First-principles data

HSEsol gives AgCd2InSe4 (space group Cm) (on the lattice of AgCd2GaSe4) a theoretical VBM–CBM gap of 0.68 eV.
PET-MAD-S 1.6 (machine-learned potential) predicts that Zr2S (space group No. 194) (under 10 GPa pressure) has a volume of 18.8 Å3/atom.
PET-OMat-S (machine-learned potential) predicts that BaS (space group P63/mmc) (+2.25% shear strain between [0001] and [11-20]) has a strain energy of 1.122 meV/atom and a σ_shear of 0.486 GPa.
DFT-PBEsol predicts that RbLi2AsCl6 (space group No. 148) has a compression modulus of 16 GPa.
MN15 predicts that wurtzite GaAs (space group P63mc) (+1.5% biaxial strain in the (11-20) plane) has a theoretical VBM–CBM gap of 2.35 eV. In the lab, unstrained GaAs (sphalerite, F-43m) shows a band gap of 1.43 eV (at Γ).
N12-SX gives La2PBr2 (space group No. 164) a density of states N(E) averaged over approximately EF ± 0.2 eV of 0.263 states/eV per atom.
revTPSS predicts that NaLiBeGeSe4 (space group No. 82) (uniaxial [001] strain of +0.5%) has a volume of 23.2 Å3/atom.
MACE-MPA-0+D3(BJ) (machine-learned potential) predicts that Rb4SnPb3Br12 (space group No. 87) has a formation energy of -1.51 eV atom⁻¹.
DFT-PBEsol predicts that AlGa2N3 (space group No. 36) (uniaxial [001] strain of -4.5%) has a maximum distance from N to its first-shell neighbors of 1.941 Å and a mean transverse strain ε_trans of 1.039 %.
DD-PBE0 predicts that PNO2F6 (space group No. 12) (under 1 GPa pressure) has a theoretical minimum direct band gap of 9.847 eV.
PET-OMat-S (machine-learned potential) gives AgSnGe2Te4 (space group No. 10) (remark: without LO-TO splitting) a maximum zone-center phonon frequency (no LO-TO splitting) of 144 cm-1.
PET-OMAD-S (machine-learned potential) gives Hg3Se2Te (space group No. 157) a compression modulus of 45 GPa.
PBEsol+SOC predicts that ThCr2Si2-type NpCo2Si2 (remark: not the ground state) has a total magnetic moment per atom of 0.65 μB/atom.
vdW-DF3-opt1 gives Zn2HgP6F6 (space group No. 12) a hole effective mass mh* harmonically averaged over directions of 2.348 m_e.
SevenNet-0 (machine-learned potential) predicts that Sn6SiO8 (space group No. 216) has a volume of 18.9 Å3/atom. As measured, Sn6SiO8 (P63mc) has a volume of 18.77 Å³/atom (diffraction).
PET-OMat-S (machine-learned potential) gives Na3ScCl6 (space group No. 146) a lowest zone-center optical phonon frequency (negative if imaginary) of 70.99 cm-1.